At the PBEsol level, the (010) surface of orthorhombic ordered Ge0.5Si0.5O2 (Cmmm) (9.2 Å film) shows an ionization potential of 7.56 eV.
According to HSE06@PBE, an ultrathin sheet of monoclinic In2GaSe2S (Cm) (2 layers) has an ionization potential of 6.11 eV.
According to r2SCAN+D3(BJ)-ATM, the (100) surface of tetragonal Li2MgZrO4 (I-4m2) (4.2 Å film) has an ionization potential of 5.52 eV.
At the vdW-DF-cx level, an ultrathin sheet of monoclinic SnGeSb4Te8 (C2/m) (1 layer) shows an ionization potential of 4.75 eV.
According to revPBE+D3(BJ), the (10-10) surface of wurtzite gallium(III) arsenide (10.3 Å film) has an ionization potential of 4.76 eV. Measurements on GaAs (F-43m) find an ionisation energy of 5.5 eV (photoemission threshold).
According to PBEsol, an ultrathin sheet of boron nitride (BN) (under +1.6% of biaxial strain in its plane) has an ionization potential of 5.95 eV.
At the r2SCAN+D3(BJ) level, an ultrathin sheet of rhombohedral bismuth iodide (1 layer) shows an ionization potential of 6.76 eV. When BiI3 (R-3) is measured, the ionisation energy is 6 eV (film, ultraviolet photoelectron spectroscopy).
According to HSE06, an ultrathin sheet of HfSeTe has an ionization potential of 4.81 eV.
According to r2SCAN, the (010) surface of β-NaFeO2-type LISe (8.4 Å film) has an ionization potential of 6.29 eV.
At the LDA level, the (100) surface of orthorhombic GeSc2Se2Te2 (Imm2) (8.4 Å film) shows an ionization potential of 4.78 eV.
According to PBEsol, the (11-20) surface of trigonal Si2CGe (P3m1) (8.6 Å film) has an ionization potential of 4.58 eV.
According to PBE+D4, the (10-10) surface of 6H-zinc(II) sulfide (4.4 Å film) has an ionization potential of 4.87 eV. Experimentally, ZnS (phase not stated) has an ionisation energy of 7.5 eV (photothreshold).